In the lab, Pd3Ti (Pm-3m) shows a volume of 13.94 Å³/atom (diffraction). Pd3Ti in I4/mmm, tetragonal (temperature: 300) was studied in self-consistent phonons (a learned potential corrected by PBEsol, on DFT's structure as the potential relaxed it when warm), where its lowest static phonon frequency in the supercell at 300 K from SCPH with a PBEsol-corrected machine-learning potential equals 34 cm-1, its static frequency ω of the lowest-lying unit-cell-doubling phonon at T = 300 K by SCPH on a PBEsol-corrected potential equals 59 cm-1, its lowest static ω_opt(Γ) (SCPH, 300 K, PBEsol-corrected potential) equals 106 cm-1, its 300 K anharmonicity metric σ including thermal and zero-point fluctuations (SCPH, machine-learned force field corrected to PBEsol) equals 0.19, its average atomic volume at 300 K calculated within SCPH on a PBEsol-corrected potential equals 14.63 Å³/atom and its lattice vibrational contribution to the free energy at 300 K within SCPH on a PBEsol-corrected potential equals -21.3 meV/atom.
Measurements on MgNaAs (P4/nmm) find a volume of 23.26 Å³/atom (diffraction). Within self-consistent phonons (a learned potential corrected by PBEsol, on DFT's structure as the potential relaxed it when warm), MgNaAs in P4/nmm, tetragonal (temperature: 300) is found to have a lowest static phonon frequency in the supercell at 300 K from SCPH with a PBEsol-corrected machine-learning potential of 37 cm-1, a static frequency ω of the lowest-lying unit-cell-doubling phonon at T = 300 K by SCPH on a PBEsol-corrected potential of 37 cm-1, a lowest static ω_opt(Γ) (SCPH, 300 K, PBEsol-corrected potential) of 81 cm-1, a static frequency of the lowest zone-center optical phonon, if polar, at 300 K (SCPH, PBEsol-corrected potential) of 81 cm-1, a SCPH anharmonicity parameter σ at 300 K with a PBEsol-corrected interatomic potential of 0.25 and an average atomic volume at 300 K calculated within SCPH on a PBEsol-corrected potential of 23.26 Å³/atom.